Simulation summary

When Al1 Ga2 In1 O6 in R3 (+1% strain along the [1-100] axis, no transverse cell relaxation) is calculated with HSE06@PBE, the calculated min. direct gap is 4.436 eV. When Pb3 Se1 Te2 in P3m1 is calculated with DFT-PBE, the calculated min. direct gap is 1.050 eV. When Br2 Cd1 H1 Na1 in Pmmm is calculated with WC, the calculated min. direct gap is 2.409 eV. We ran DFT-PBEsol on cesium copper trichloride in C2221 and found that its calculated min. direct gap is 0.446 eV. In experiments on CsCuCl3 (hexagonal, P6122), the optical gap is 2.2 eV (film, 298 K, direct, UV-Vis Tauc plot). We ran HSE03 on HfSi2O6 in C2 and found that its calculated min. direct gap is 6.673 eV. When Cd6S2Se3Te in P31m is calculated with HSE06@PBE, the calculated min. direct gap is 1.655 eV. When Mg1 O4 Y2 in I4/mmm (at p = 2 GPa) is calculated with HSE06@PBE, the calculated min. direct gap is 4.967 eV. We ran HSE03 on In1 O3 Sc1 in P63/mmc and found that its calculated min. direct gap is 3.691 eV. We ran DFT-PBEsol on magnesium sulfide in F-43m and found that its calculated min. direct gap is 3.330 eV. When S2 Se1 Sn4 Te1 in Pm is calculated with GW (G0W0 from PBE), the calculated min. direct gap is 1.109 eV. We ran DFT (LDA) on As1 Nb1 O4 in Pmn21 and found that its calculated min. direct gap is 2.564 eV. When Ca3 Ge1 S1 in Pm-3m is calculated with AM05 (remark: doubtful: the gap is so narrow that the bands may be crossed or inverted), the calculated min. direct gap is 0.024 eV. We ran GW (G0W0 from PBE) on Al2 As1 Ga2 P3 in Pm (+3.6% (100) biaxial strain) and found that its calculated min. direct gap is 1.601 eV. We ran DFT-PBEsol on Al1 Ga2 P3 in P3m1 and found that its calculated min. direct gap is 1.883 eV. We ran DFT (LDA) on α-quartz germanium dioxide in P3121 (+1.5% uniaxial deformation along [11-20]) and found that its calculated min. direct gap is 3.123 eV. In the lab, unstrained GeO2 (hexagonal, quartz type, P3121) shows a band gap of 6.6 eV. We ran HSE06@PBE on 2H-tungsten diselenide and found that its calculated min. direct gap is 1.955 eV. In the lab, it shows a smallest direct gap of 1.62 eV (spectroscopic ellipsometry).